First-principles data

RbTlO in R3m
functional: r2SCAN+D3(BJ)-ATM
cell volume per atom: 23.8 Å³ per atom

Hf4Sn2Bi3Sb3 in Fmm2, No. 42
functional: HSE06
cell volume per atom: 24.8 Å³ per atom

SrHgF4 in P4/nmm, 2 + 2 superlattice
functional: PBEsol
cell volume per atom: 15.1 Å³ per atom

Ru2AgCu5 in P4/mmm, No. 123
functional: PBEsol
cell volume per atom: 12.7 Å³ per atom

zinc blende BeS in F-43m, No. 216, biaxially strained by +2% in the (111) plane
functional: r2SCAN
cell volume per atom: 14.9 Å³ per atom

NaAlP2Se3S3 in P1, No. 1
functional: optB88-vdW
cell volume per atom: 23.0 Å³ per atom

CsKTl2Pb2 in P4mm, No. 99
functional: SCAN+rVV10
cell volume per atom: 38.2 Å³ per atom

Cs2ZrCl6 in P-3m1, No. 164
functional: PBEsol
cell volume per atom: 30.2 Å³ per atom
measured: Cs2ZrCl6 (Fm-3m): volume = 31.31 Å³/atom (diffraction)

Pb2SnSSe2 in Imm2
functional: vdW-DF
cell volume per atom: 30.5 Å³ per atom

Pb3S2Se in I4/mmm, No. 139
functional: r2SCAN
cell volume per atom: 27.6 Å³ per atom

BiSb7 in R3m, No. 160
functional: HSE06
cell volume per atom: 31.9 Å³ per atom

ZrCu2Ga in Fm-3m, No. 225, -1.5% [111] uniaxial strain
functional: HSE06
cell volume per atom: 14.9 Å³ per atom

Nb4Ni in Fmmm
functional: PBEsol
cell volume per atom: 16.1 Å³ per atom

Ag2GaBSSe3 in P1, +2% biaxial strain in the (001) plane
functional: MACE-MPA-0 (machine-learned potential)
cell volume per atom: 22.0 Å³ per atom

Zn2HgSeTe2 in Cm, No. 8
functional: MACE-MPA-0 (machine-learned potential)
cell volume per atom: 29.8 Å³ per atom

In2Ga4PAs5 in Pmm2, -3.6% uniaxial strain along [001]
functional: GFN1-xTB (tight binding)
cell volume per atom: 24.0 Å³ per atom

CoPtCu10 in C2/m
functional: r2SCAN+rVV10
cell volume per atom: 11.7 Å³ per atom

Cu3Ge in Pm-3m, No. 221
functional: PET-MAD-S 1.6 (machine-learned potential)
cell volume per atom: 12.4 Å³ per atom

zinc blende BeSe
functional: PET-OMAD-S (machine-learned potential)
cell volume per atom: 16.9 Å³ per atom

Y6Ge3Se2S in C2/m, No. 12, biaxially strained by -0.75% in the (001) plane
functional: r2SCAN
cell volume per atom: 24.4 Å³ per atom

Li3Y2ScS3Te3 in P31m, No. 157
functional: PBEsol
cell volume per atom: 24.9 Å³ per atom

Pb2TiNbO6 in P4/mmm, No. 123
functional: HSE06
cell volume per atom: 12.7 Å³ per atom

GaAlB2Sb4 in Amm2, No. 38
functional: HISS+SOC
cell volume per atom: 22.8 Å³ per atom

TaCuGe2 in P4/nmm, No. 129
functional: r2SCAN
cell volume per atom: 15.1 Å³ per atom